{"compound": "ordered Si₀.₅Ge₀.₅", "space_group": "Imm2", "method": "MACE-MPA-0 (machine-learned potential)", "average volume per atom [Å3/atom]": 21.7}
{"compound": "ordered Mg₀.₅Zn₀.₅O", "space_group": "R-3m", "system": "+1% biaxial strain in the (0001) plane", "method": "RPBE", "average volume per atom [Å3/atom]": 10.4}
{"compound": "Mo1 P3 Ta1 W1", "space_group": "P-6", "method": "DFT-PBEsol", "average volume per atom [Å3/atom]": 14.6}
{"compound": "ordered Hf₀.₄Zr₀.₂Ti₀.₄O₂", "space_group": "R3m", "method": "PET-OMat-S (machine-learned potential)", "average volume per atom [Å3/atom]": 10.4}
{"compound": "O4 Sr3 V1", "space_group": "Pm-3m", "method": "vdW-DF-C09", "average volume per atom [Å3/atom]": 15.2}
{"compound": "Dion–Jacobson layered perovskite CsLaNb₂O₇", "method": "DFT-PBE", "average volume per atom [Å3/atom]": 16.1, "experiment": "volume = 15.49 Å³/atom (296 K, diffraction)"}
{"compound": "Nb1 Si8 Ti1 V2", "space_group": "Pmm2", "system": "-2% biaxial strain in the (001) plane", "method": "DFT-r2SCAN", "average volume per atom [Å3/atom]": 13.4}
{"compound": "ordered In₀.₅Al₀.₅P₀.₅Sb₀.₅", "space_group": "P3m1", "system": "+1.5% biaxial strain in the (11-20) plane", "method": "PET-OMAD-S (machine-learned potential)", "average volume per atom [Å3/atom]": 27.6}